| compound | space group | functional | E$_{form}$ [eV/atom] | observed |
|---|---|---|---|---|
| Hg$_{3}$SnF$_{6}$ | P-1 | r2SCAN+rVV10 | -2.0 | - |
| Tc | P-3m1 | DFT-LDA | 0.0 | - |
| B32 LiGa | - | r2SCAN meta-GGA | -0.4 | formation enthalpy -69 kJ/mol (by direct reaction calorimetry) |
| Na$_{3}$Ba$_{5}$Pt | I4mm | r2SCAN meta-GGA | -0.2 | - |
| NbTe4I | P-1 | r2SCAN+D4 | -0.4 | - |
| LaZnSn | P6$_{3}$mc | r2SCAN meta-GGA | -0.7 | - |
| FeSi-type MnSi | - | r2SCAN meta-GGA | -0.3 | formation enthalpy -60.7 kJ/mol, or -0.315 eV/atom (298 K) |
| NaCuHfSe$_{3}$ | Cmcm | r2SCAN meta-GGA | -1.2 | - |
| NaCdSb | P63mc | r2SCAN+rVV10 | -0.4 | - |
| CaCo$_{2}$Ge$_{2}$ | I4/mmm | r2SCAN meta-GGA | -0.4 | - |
| ScTaS$_{4}$ | P2/c | r2SCAN+rVV10 | -1.4 | - |
| SnSbTe | P3m1 | DFT (PBEsol) | -0.2 | - |
| chalcopyrite BeCN$_{2}$ | - | r2SCAN+rVV10 | -0.5 | - |
| Cs2BaO2 | P-3m1 | r2SCAN+rVV10 | -1.8 | - |
| Ba2LuNbO6 | Fm-3m | r2SCAN meta-GGA | -3.4 | - |
| BiSiO$_{2}$N | P4mm | r2SCAN meta-GGA | -1.3 | - |